Simulation summary

According to DFT-r2SCAN, MoCo3Si4 (R3) (-3% biaxial strain in the (10-10) plane) has a c-axis lattice parameter of 7.777 Å, a mass density of 7.028 g/cm³, a mean distance to the closest neighbouring atom of 2.285 Å, a shortest Mo–X distance (X in the first shell) of 2.371 Å, a distance from molybdenum to the furthest atom in its first coordination sphere of 2.822 Å and a lattice strain Δd/d0 of the (10-10) planes of 2.745 %. At the r2SCAN+D3(BJ) level, laitakarite (Bi₄Se₃) ((10-10) plane strained biaxially by -2%) shows a c-axis lattice parameter of 39.97 Å, a mass density of 8.503 g/cm³, a mean distance to the closest neighbouring atom of 2.934 Å, a shortest Bi–X distance (X in the first shell) of 2.869 Å, a distance from bismuth to the furthest atom in its first coordination sphere of 3.078 Å and a lattice strain Δd/d0 of the (10-10) planes of 1.725 %. When unstrained Bi4Se3 (hexagonal axes, R-3m) is measured, a = 4.27, c = 40 Å (single crystal, X-ray diffraction). At the DFT-r2SCAN level, rhombohedral Si₇Ge₂Sn₅ (R3m) ((10-10) plane strained biaxially by -2.4%) shows a c-axis lattice parameter of 69.63 Å, a mass density of 4.505 g/cm³, a mean distance to the closest neighbouring atom of 2.448 Å, a shortest Sn–X distance (X in the first shell) of 2.539 Å, a distance from tin to the furthest atom in its first coordination sphere of 2.772 Å and a lattice strain Δd/d0 of the (10-10) planes of 1.546 %. According to DFT-r2SCAN, tetragonal LaVO4 (I41/amd) (-1% uniaxial strain along [100]) has a c-axis lattice parameter of 6.566 Å, a mass density of 4.654 g/cm³, a mean distance to the closest neighbouring atom of 1.836 Å, a shortest O–X distance (X in the first shell) of 1.714 Å, a distance from oxygen to the furthest atom in its first coordination sphere of 1.716 Å and a mean transverse normal strain of 0.171 %. Measurements on unstrained LaVO4 (I41/amd) find a = 7.457, c = 6.548 Å (powder). At the DFT-HSE06 level, trigonal HfInNaF₆ (P312) ((10-10) plane strained biaxially by +1%) shows a c-axis lattice parameter of 5.797 Å, a mass density of 4.101 g/cm³, a mean distance to the closest neighbouring atom of 2.126 Å, a shortest In–X distance (X in the first shell) of 2.832 Å, a distance from indium to the furthest atom in its first coordination sphere of 2.874 Å and a lattice strain Δd/d0 of the (10-10) planes of -0.904 %. At the DFT-r2SCAN level, rhombohedral Zn₃Hg₂S₂Te₃ (R3m) (under uniaxial strain of -3% in the [1-100] direction) shows a c-axis lattice parameter of 52.77 Å, a mass density of 6.373 g/cm³, a mean distance to the closest neighbouring atom of 2.511 Å, a shortest Zn–X distance (X in the first shell) of 2.309 Å, a distance from zinc to the furthest atom in its first coordination sphere of 2.634 Å and a mean transverse normal strain of 0.995 %. According to HSE06+D3, rhombohedral GaIn₃TeSe₃ (R3m) (under uniaxial strain of -1.6% in the [11-20] direction) has a c-axis lattice parameter of 51.91 Å, a mass density of 5.370 g/cm³, a mean distance to the closest neighbouring atom of 2.643 Å, a shortest Se–X distance (X in the first shell) of 2.533 Å, a distance from selenium to the furthest atom in its first coordination sphere of 2.643 Å and a mean transverse normal strain of 0.582 %. At the DFT-HSE06 level, rhombohedral HfBi₂PbO₆ (R3) (remark: doubtful: two programs disagree under PBEsol) shows a c-axis lattice parameter of 15.12 Å and a mean Pb-site bond distance (CN = 6) of 2.545 Å. At the DFT-r2SCAN level, tetragonal Zn₅IrZr (P4/mmm) (remark: doubtful) shows a c-axis lattice parameter of 6.006 Å. According to DFT-PBEsol, tetragonal MnNa₂SiSe₄ (P-4) ((100) plane strained biaxially by +0.5%) has a c-axis lattice parameter of 8.923 Å, a mass density of 3.615 g/cm³, a mean distance to the closest neighbouring atom of 2.477 Å, a shortest Se–X distance (X in the first shell) of 2.288 Å, a distance from selenium to the furthest atom in its first coordination sphere of 2.476 Å and a lattice strain Δd/d0 of the (100) planes of -0.447 %. According to DFT-HSE06, beta-BeO (under uniaxial strain of -1% in the [100] direction) has a c-axis lattice parameter of 2.684 Å, a mass density of 2.944 g/cm³, a mean distance to the closest neighbouring atom of 1.611 Å, a shortest O–X distance (X in the first shell) of 1.611 Å, a distance from oxygen to the furthest atom in its first coordination sphere of 1.667 Å and a mean transverse normal strain of 0.248 %. Experimentally, unstrained BeO (beta, tetragonal, P42/mnm) has a density of 2.69 g/cm³. Experimentally, unstrained BeO (β, P42/mnm) has a = 4.75, c = 2.74 Å. At the DFT-PBEsol level, Zr2PdMn3Al2 (P3m1) (-1.6% biaxial strain in the (10-10) plane) shows a c-axis lattice parameter of 8.030 Å, a mass density of 6.703 g/cm³, a mean distance to the closest neighbouring atom of 2.538 Å, a shortest Pd–X distance (X in the first shell) of 2.548 Å, a distance from palladium to the furthest atom in its first coordination sphere of 2.901 Å and a lattice strain Δd/d0 of the (10-10) planes of 1.496 %. According to DFT-HSE06, hexagonal ZnCdSSe (P6₃mc) (remark: doubtful: two programs disagree under PBEsol) has a c-axis lattice parameter of 13.39 Å. At the DFT-r2SCAN level, NiCu4Al2 (R-3m) (+0.8% uniaxial strain along [11-20]) shows a c-axis lattice parameter of 42.15 Å, a mass density of 7.115 g/cm³, a mean distance to the closest neighbouring atom of 2.498 Å, a shortest Al–X distance (X in the first shell) of 2.470 Å, a distance from aluminum to the furthest atom in its first coordination sphere of 2.670 Å and a mean transverse normal strain of -0.291 %. According to DFT-PBEsol, hexagonal FeS (P-6m2) (under 6 GPa) (remark: not the ground state; doubtful) has a c-axis lattice parameter of 2.891 Å. At the r2SCAN+rVV10 level, rhombohedral graphite (C) (under uniaxial strain of +1.5% in the [11-20] direction) shows a c-axis lattice parameter of 10.04 Å, a mass density of 2.251 g/cm³, a mean distance to the closest neighbouring atom of 1.418 Å, a shortest C–X distance (X in the first shell) of 1.418 Å, a distance from carbon to the furthest atom in its first coordination sphere of 1.432 Å and a mean transverse normal strain of -0.052 %. In the lab, unstrained C (graphite 3R, R-3m) shows a = 2.46, c = 10.03 Å. In the lab, unstrained C (lonsdaleite, P63/mmc) shows a density of 3.51 g/cm³. According to r2SCAN+rVV10, GeC (P63/mmc) (-2.4% uniaxial strain along [0001]) (remark: doubtful: two programs disagree under rev-vdW-DF2) has a c-axis lattice parameter of 7.034 Å. At the DFT-r2SCAN level, hexagonal GaV₂C (P6₃/mmc) ((10-10) plane strained biaxially by +2.4%) shows a c-axis lattice parameter of 13.09 Å, a mass density of 6.252 g/cm³, a mean distance to the closest neighbouring atom of 2.188 Å, a shortest V–X distance (X in the first shell) of 2.004 Å, a distance from vanadium to the furthest atom in its first coordination sphere of 2.034 Å and a lattice strain Δd/d0 of the (10-10) planes of -1.301 %. In experiments on unstrained GaV2C (MAX phase, P63/mmc), a = 2.93, c = 12.84 Å. In experiments on unstrained GaV2C (P63/mmc), the density is 6.39 g/cm³ (theoretical density from lattice parameters). According to DFT-r2SCAN, rhombohedral Zn₆MgTe₇ (R3m) ((11-20) plane strained biaxially by +0.75%) has a c-axis lattice parameter of 75.45 Å, a mass density of 5.259 g/cm³, a mean distance to the closest neighbouring atom of 2.666 Å, a shortest Mg–X distance (X in the first shell) of 2.736 Å, a distance from magnesium to the furthest atom in its first coordination sphere of 2.814 Å and a lattice strain Δd/d0 of the (11-20) planes of -0.513 %. At the DFT-r2SCAN level, trigonal Zn₂Ag₂Sr₃P₄ (P-3m1) ((10-10) plane strained biaxially by -1.2%) shows a c-axis lattice parameter of 15.20 Å, a mass density of 5.050 g/cm³, a mean distance to the closest neighbouring atom of 2.639 Å, a shortest Ag–X distance (X in the first shell) of 2.468 Å, a distance from silver to the furthest atom in its first coordination sphere of 2.476 Å and a lattice strain Δd/d0 of the (10-10) planes of 0.720 %. At the DFT-HSE06 level, Mg2SnSiAs4 (I-4) (-2% biaxial strain in the (100) plane) shows a c-axis lattice parameter of 11.11 Å, a mass density of 4.131 g/cm³, a mean distance to the closest neighbouring atom of 2.439 Å, a shortest Mg–X distance (X in the first shell) of 2.583 Å, a distance from magnesium to the furthest atom in its first coordination sphere of 2.625 Å and a lattice strain Δd/d0 of the (100) planes of 2.047 %. According to r2SCAN+D3(BJ), tetragonal CO₂ (P4₂/mnm) has a c-axis lattice parameter of 4.617 Å, a mass density of 1.743 g/cm³ and a mean distance to the closest neighbouring atom of 1.160 Å. Experiment gives CO2 (dry ice, Pa-3) a density of 1560 kg/m³. According to DFT-r2SCAN, tetragonal Hg₃CdTe₄ (I-42m) ((100) plane strained biaxially by +1%) has a c-axis lattice parameter of 13.28 Å, a mass density of 7.131 g/cm³, a mean distance to the closest neighbouring atom of 2.848 Å, a shortest Hg–X distance (X in the first shell) of 2.852 Å, a distance from mercury to the furthest atom in its first coordination sphere of 2.853 Å and a lattice strain Δd/d0 of the (100) planes of -1.420 %. At the DFT-r2SCAN level, Pt4GeTe5 (R-3m) (+2.4% biaxial strain in the (11-20) plane) shows a c-axis lattice parameter of 49.36 Å, a mass density of 10.97 g/cm³, a mean distance to the closest neighbouring atom of 2.779 Å, a shortest Te–X distance (X in the first shell) of 2.741 Å, a distance from tellurium to the furthest atom in its first coordination sphere of 3.008 Å and a lattice strain Δd/d0 of the (11-20) planes of -2.173 %. At the DFT-r2SCAN level, Y2Hg2In (P4/mbm) (-4.5% biaxial strain in the (100) plane) shows a c-axis lattice parameter of 3.875 Å, a mass density of 9.344 g/cm³, a mean distance to the closest neighbouring atom of 2.941 Å, a shortest In–X distance (X in the first shell) of 2.958 Å, a distance from indium to the furthest atom in its first coordination sphere of 3.330 Å and a lattice strain Δd/d0 of the (100) planes of 6.304 %. At the DFT-r2SCAN level, tetragonal In₄GaAs₂Sb₃ (I-4m2) (under uniaxial strain of +3% in the [100] direction) shows a c-axis lattice parameter of 30.82 Å, a mass density of 5.489 g/cm³, a mean distance to the closest neighbouring atom of 2.713 Å, a shortest Ga–X distance (X in the first shell) of 2.558 Å, a distance from gallium to the furthest atom in its first coordination sphere of 2.596 Å and a mean transverse normal strain of -0.838 %. According to r2SCAN+D3(BJ), monoclinic C₁₄H₈N₂ (P2₁) (under 1.5 GPa) (remark: doubtful: this method may have relaxed the cell to another structure than the given one) has a c-axis lattice parameter of 11.05 Å and a mass density of 1.528 g/cm³. Experiment gives C14H8N2 (P21) a = 3.78, b = 11.368, c = 12.089 Å (single crystal, 173 K, single-crystal diffraction, on the paper's own axes). At the DFT-r2SCAN level, tetragonal MoK₂OCl₅ (I4mm) (under uniaxial strain of -3% in the [100] direction) shows a c-axis lattice parameter of 9.528 Å, a mass density of 2.680 g/cm³, a mean distance to the closest neighbouring atom of 2.476 Å, a shortest Cl–X distance (X in the first shell) of 2.396 Å, a distance from chlorine to the furthest atom in its first coordination sphere of 2.533 Å and a mean transverse normal strain of 0.867 %. According to DFT-r2SCAN, tetragonal Tl₃ZnNi₄La₂ (P-4m2) (remark: doubtful: two programs disagree under PBEsol) has a c-axis lattice parameter of 9.629 Å. At the rVV10 level, monoclinic C₂₄H₁₆ (P2₁) (under 2 GPa) (remark: doubtful) shows a c-axis lattice parameter of 16.41 Å and a volumetric change of -9.259 %. When C24H16 (P21) is measured, a = 6.157, b = 7.252, c = 16.757 Å (single crystal, single-crystal X-ray diffraction, on the paper's own axes). According to DFT-HSE06, rutile SnO₂ ((100) plane strained biaxially by -1.5%) has a c-axis lattice parameter of 3.141 Å, a mass density of 7.020 g/cm³, a mean distance to the closest neighbouring atom of 2.046 Å, a shortest Sn–X distance (X in the first shell) of 2.046 Å, a distance from tin to the furthest atom in its first coordination sphere of 2.060 Å and a lattice strain Δd/d0 of the (100) planes of 1.920 %. When unstrained SnO2 (cassiterite, P42/mnm) is measured, the density is 6.8 g/cm³ (natural mineral, specific gravity). When unstrained SnO2 (tetragonal, P42/mnm) is measured, a = 4.738, c = 3.187 Å. At the DFT-HSE06 level, trigonal ZnBaO₂ (P3₁21) ((10-10) plane strained biaxially by -1.6%) shows a c-axis lattice parameter of 6.624 Å, a mass density of 5.866 g/cm³, a mean distance to the closest neighbouring atom of 2.102 Å, a shortest Zn–X distance (X in the first shell) of 1.924 Å, a distance from zinc to the furthest atom in its first coordination sphere of 2.030 Å and a lattice strain Δd/d0 of the (10-10) planes of 1.630 %. In experiments on unstrained ZnBaO2 (hexagonal, distorted low-quartz type, P3121), c = 6.707 Å.